PBEsol gives In₃Ga₂AlAsN₅ [P3m1, trigonal] a theoretical bandgap of 0.0 eV.
Experiment gives unstrained CdF2 (Fm-3m) a band gap of 8.0 eV (approximate value). r2SCAN predicts that fluorite cadmium(II) fluoride (+2.4% equibiaxial strain in (111), other strain components zero) has a theoretical bandgap of 3.3 eV.
PBEsol gives AgInOS [P3m1, trigonal] (2 GPa) a theoretical bandgap of 0.0 eV.
SCAN predicts that NbReS2Se2 [P-6m2] (+2% uniaxial strain along [1-100], other dimensions held) has a theoretical bandgap of 0.0 eV.
PBE gives HfVO₄ [Pmc2₁, orthorhombic] a theoretical bandgap of 0.0 eV.
In experiments on unstrained In2O3 (cubic bixbyite, Ia-3), the band gap is 2.7 eV (single crystal, photoemission). r2SCAN predicts that In2O3 [R-3] (+1.8% shear strain between [0001] and [11-20]) has a theoretical bandgap of 1.8 eV.
HSE03 predicts that CuBiF₄ [R3̄m, rhombohedral] (5 GPa) has a theoretical bandgap of 2.3 eV.
PBEsol predicts that ZnTlGaO₄ [R3m, rhombohedral] (+2.25% equibiaxial strain in (101̄0), other strain components zero) has a theoretical bandgap of 0.2 eV.
LDA predicts that Bi₂AuCuS₄ [Pm, monoclinic] (biaxially strained by +1.5% in the (001) plane) (remark: doubtful: the gap is so narrow that the bands may be crossed or inverted) has a theoretical bandgap of 0.1 eV.
WC gives SnWO₅ [Pmc2₁, orthorhombic] a theoretical bandgap of 1.2 eV.
PBE predicts that InHF2 [P4/mmm] (-2.4% biaxial strain in the (001) plane, other dimensions held) has a theoretical bandgap of 1.3 eV.
As measured, unstrained Zr0.5Ti0.5O2 (alloy, Pbcn) has a band gap of 3.65 eV (diffuse reflectance at room temperature). B3LYP gives ordered Zr₀.₅Ti₀.₅O₂ [Cmmm, orthorhombic] (shear strain of +4.5% between the [100] and [010] directions) a theoretical bandgap of 3.9 eV.
PBEsol predicts that NbZr₃O₈ [R3̄m, rhombohedral] (2.5 GPa) has a theoretical bandgap of 0.0 eV.
HSE06@PBE predicts that ordered Hf₀.₅Zr₀.₅O₂ [Pc, monoclinic] has a theoretical bandgap of 5.9 eV.
GW (G0W0 from PBE) gives La₂SSe₂ [P6̄m2, hexagonal] (biaxially strained by -0.5% in the (101̄0) plane) a theoretical bandgap of 2.0 eV.
PBEsol0 gives InTaO₄ (indium tantalate) [Cmmm, orthorhombic] a theoretical bandgap of 4.8 eV.